Crystal  Symmetry  Method  Remark  Result  measured
wurtzite indium(III) antimonide  -  DFT-HSE06  doubtful: the gap is so narrow that the bands may be crossed or inverted  calculated smallest direct gap 0.111 eV  InSb (ZnS type, F-43m): band gap 0.17 eV (298 K)
TiCu  Pmma, no. 51  DFT (LDA)  doubtful: it includes the strain energy of another functional's geometry  formation energy -0.1 eV/atom  TiCu (P4/nmm): formation enthalpy -22.2 kJ/mol (powder, calorimetry)